First-principles data

DFT-r2SCAN gives V₁₆N (space group P4/mmm, No. 123) (nonmagnetic calculation) a formation energy of -0.18 eV/atom. the study of doping limits (r²SCAN+rVV10, against HSE06's band edges) gives KGaSb₄ (space group Pnma, No. 62) a n-type doping limit below the conduction-band bottom of -0.50 eV, a p-type doping limit above the valence-band top of -0.32 eV and a lower doping limit of -0.50 eV. DFT-r2SCAN gives VNi₁₅Al₄ (space group P4/mmm, No. 123) a density of 7.90 g/cm³, an energy above competing phases of 0 meV/atom, a cohesive energy of 4.84 eV/atom and a states at Fermi level of 0.49 per eV per atom. r²SCAN+rVV10 gives Nd₃Au₃Bi₄ (space group I-43d, No. 220) a density of 11.57 g/cm³ and an energy above competing phases of -68 meV/atom. DFT-r2SCAN predicts that Sr3In2O6 (space group I4/mmm) has an electron effective mass of 0.35 m_e. r²SCAN+rVV10 predicts that an ordered Ga₀.₇₅Al₀.₂₅P(311) slab (space group P-43m, No. 215) has a surface energy of 1.33 J/m2. r²SCAN+rVV10 predicts that NbTe₄ (space group P4/mcc, No. 124) has a magnetic moment of 0.00 μB/atom. HSEsol predicts that HgZn3Se4 (space group Pmn21) has a volume of 23.7 Å³/atom. r²SCAN+rVV10 predicts that an ordered Cs₀.₂₅K₀.₇₅(11-22) slab (space group P6₃/mmc, No. 194) (remark: perhaps lowered by a distortion) has a surface energy of 0.11 J/m2. r²SCAN, averaged at 300 K, over all directions gives ScInS₃ (space group Cmc2₁, No. 36) a mean hole mass of 0.89 mₑ. DFT-r2SCAN gives the point defect Nᵢ in HfZr₄N (space group C2/c, No. 15) a binding energy of one added N atom of 4.19 eV, a volume that one added N atom takes up of 1.9 Å³ and a change of the cell's net moment with one N atom added of 0.00 μB. DFT-r2SCAN gives barytocalcite BaCa(CO₃)₂ a volume of 13.3 Å³/atom. When it is measured, the volume is 13.32 Å³/atom (diffraction). DFT-r2SCAN gives Re₂FeSn (space group F-43m, No. 216) a volume of 15.3 Å³/atom. DFT-r2SCAN gives a Mg₄CdTl₃(104) slab (space group P4/mmm, No. 123) a surface energy of 0.45 J/m2. DFT-r2SCAN predicts that a Ni₂Si₃(10-11) slab (space group P6₃/mmc, No. 194) (nonmagnetic calculation) has a surface energy of 1.76 J/m2. r²SCAN+rVV10 predicts that Pd₃Se₄ (space group C2/m, No. 12) has a formation energy of -0.32 eV/atom.